With an independent-particle absorption spectrum (r²SCAN+rVV10, shifted to HSE06's gap), we obtain for Ba2Mg3SiAs2 (P63/mmc) a maximum theoretical power conversion efficiency (PCE) of a solar absorber layer 50 nm thick of 10.0 %, a Δn(589 nm) of 1.106, a n(589 nm) of 3.12 and a calculated absorption onset offset E_onset − Eg of 0.61 eV.

With r²SCAN+rVV10, we obtain for KCaICl2 (Cmcm) a heavier-to-lighter carrier mean effective mass ratio of 1.02.

With DFT-r2SCAN, we obtain for Pt3Al5Si (Imm2) a principal plasma energy ratio ħω_p,mid/ħω_p,max of 0.94, a mean interband contribution to Im ε between 800 and 2500 nm of 27.0, an average C_abs/V of a small sphere in water (λ = 700–1350 nm) of 1.6 μm² per μm³ and an average C_abs/V of a small sphere in water (λ = 400–700 nm) of 41.4 μm² per μm³.

With r²SCAN+rVV10, averaged at 300 K, we obtain for Cs2BiInBr6 (R-3) an average effective mass of holes of 0.13 m₀.

With DFT-r2SCAN, we obtain for NaAl(SO4)2 (C2/m) a ΔEf of -2.01 eV atom⁻¹.

Calculations on SrSn2As2 (P-3m1) with DFT-r2SCAN yield an atomic volume of 29.9 Å³/atom. Measurements on SrSn2As2 (R3m) find a volume of 27.27 Å³/atom (diffraction).

With DFT-r2SCAN, we obtain for C14 MoBe2 (P63/mmc) a total magnetic moment per atom of 0.00 μB/atom.

Calculations on Li2PtH2 (I4/mmm) with vdW-DF-cx yield a calculated bandgap of 0.00 eV.

Calculations on Hg3W7P2S12 (P-6) with DFT-HSE06 yield a calculated bandgap of 1.82 eV.

Calculations on Ba(SCN)2 (C2/m) with DFT-r2SCAN yield a high-frequency dielectric constant of 3.10, a lowest optical phonon frequency ω_opt(Γ) of 57 cm⁻¹ and an ω_max(Γ) with LO–TO splitting of 2146 cm⁻¹.

Calculations on KYNi3As3O (P4/mmm) with r²SCAN, from the Fermi surface yield an average plasma frequency ωp of 4.32 eV.

With r²SCAN+rVV10, from the optical spectrum, we obtain for CuHg2Se (R-3m) an intraband plasma frequency of 4.39 eV.

With DFT-r2SCAN, we obtain for Nb5Si3C (P63/mcm) a ΔEf of -0.72 eV atom⁻¹.

With DFT-HSE06, we obtain for WMn2P12 (C2/c) a calculated smallest direct band-gap energy Eg,dir of 0.98 eV and a calculated band gap in the presence of spin-orbit coupling of 0.52 eV.

With Boltzmann equation in r²SCAN, we obtain for LiYF4 (I41/a) a κl,avg at T = 300 K (r²SCAN) of 5.69 W/m·K. As measured, it has a thermal conductivity of 6 W/(m K) (single crystal).

With an optimally tuned hybrid (PBE-based), we obtain for Tl2ReNCl4 (P4mm) a tuned short-range Hartree–Fock exchange fraction of 19.8 % and a second central moment of the Wannier function used in the tuning procedure of 3.90 Å².

Calculations on NaMg4AlP4 (C2/m) with DFT-r2SCAN yield a calculated Kane energy at the minimum direct band gap of 0.38 eV.

With DFT-r2SCAN, we obtain for ScHfTi2N4 (P3m1) a ΔEf of -1.99 eV atom⁻¹.

With anisotropic Eliashberg theory in PBEsol, we obtain for Th2Cu (I4/mcm) a superconducting transition temperature from anisotropic Eliashberg theory of 3.2 K. Experiment gives it a superconducting temperature of 3.49 K.

With DFT-r2SCAN, we obtain for Tl2Sb (I4/mcm) a total magnetic moment per atom of 0.00 μB/atom.

With DFT-HSE06, we obtain for NaTlO (R-3m) a ΔEf of -0.85 eV atom⁻¹.

With DFT-r2SCAN, we obtain for β-Si3N4 (P63/m) a m*_DOS,e of 0.77 m₀, an electron effective mass in the lightest direction of 0.22 m₀, a m*e along the heaviest axis of 1.48 m₀, an energy separation to the next conduction band at the CBM of 0.25 eV, a hole DOS mass of 1.76 m₀ and a minimum eigenvalue of the hole effective-mass tensor of 0.91 m₀. In experiments on Si3N4 (amorphous), the electron mass is 0.5 m_e (film, approximate value).

Calculations on Ag2IrI6 (R-3) with r²SCAN+rVV10 (remark: the magnetic order is undecided) yield a highest magnetic moment on any atom of 0.04 μB, a spontaneous magnetization of 0.01 T, a Fermi-level spin polarization magnitude of 9 % and an E(lowest non-FM order) − E(FM) of 0.0 meV per magnetic atom.

With r²SCAN+rVV10, we obtain for NiBi6Br (Cm) a crystal density of 9.17 g cm⁻³, a formation energy ΔEcp relative to the most competing phases of 42 meV per atom, an atomisation energy per atom of 2.80 eV atom⁻¹ and a D(EF) of 0.30 per eV per atom.